DFT results

[DFT (PBEsol)] Mg5PdCu4 (P4/mmm, #123), (110) surface, 6.6 Å thick film: work function φ = 4.06 eV
[SOGGA] Ca6S5 (C2/m, #12), (010) surface, 11.9 Å thick film: IP = 3.16 eV
[r2SCAN meta-GGA] ordered TaW4.5Mo0.5 (P-3m1, #164), (10-10) surface, 3.9 Å thick film: surface formation energy = 3.53 J/m^2
[DFT (PBEsol)] Zr2TaGe2 (P4/mbm, #127), (100) surface, 6.9 Å thick film: DOS near E_F (about ±0.2 eV) = 1.050 states/eV per atom
[HSE06 hybrid DFT] Ag2CO3 (P-6): theoretical widest band gap in the vicinity of the Fermi level = 1.880 eV, theoretical gap between the highest occupied and lowest unoccupied levels = 1.880 eV [observed: Ag2CO3 (monoclinic, P21/m): band gap = 2.36 eV (powder, UV-vis diffuse reflectance)]
[HSE06 hybrid DFT] TaMo8 (I4/mmm), (110) surface, 20.0 Å film (remark: doubtful: it includes the strain energy of another functional's geometry): surface formation energy = 3.31 J/m^2
[SevenNet-l3i5 (machine-learned potential)] SrCaNiSi3 (P-62m, #189): mixing enthalpy with respect to P-62m Ca2NiSi3 and P-62m Sr2NiSi3 = -15.16 meV/atom
[r2SCAN meta-GGA] LaYZnAl (F-43m, #216), hafnium atom occupying a lanthanum lattice site, 1 in every 8 substituted: DOS near E_F (about ±0.4 eV) = 0.656 states/eV per atom
[HISS] La2Y4Sn3O2 (I4/mmm), (101) surface, 13.7 Å film (remark: doubtful: it includes the strain energy of another functional's geometry): surface formation energy = 0.99 J/m^2
[r2SCAN meta-GGA] Ti2CrAg (P4/mmm): formation energy per atom = 0.05 eV/atom
[HSE06 hybrid DFT] SrPbTeO6 (P312, #149), neutral hydrogen interstitial, 27-atom cell, μ_i = μ_i(pure element) (remark: doubtful: it includes the strain energy of another functional's geometry): formation energy = 0.15 eV
[HSE06 hybrid DFT] CaNi2RuO6 (R3, #146), neutral nickel vacancy (site 2 of 2), calculated in a cell of 40 atoms: total spin magnetic moment of the cell = 20 μ_B, highest spin moment of any atom = 1.813 μ_B